formula	space group	theory	result	measured
barium zinc oxide (BaZnO2)	P3_121	r2SCAN+D3(BJ)	volume 16.6 Å3/atom	volume 17.00 Å³/atom (diffraction)
VPt3	Pm-3m	HSE06	electronic density of states near the Fermi level (within about 0.2 eV) 0.485 states/eV per atom; spin polarisation in the vicinity of the Fermi level 42.57 %; largest on-site spin moment 1.907 μ_B	VPt3 (phase not stated): ordered moment 1 μB (for V, 1.7 K, atomically ordered)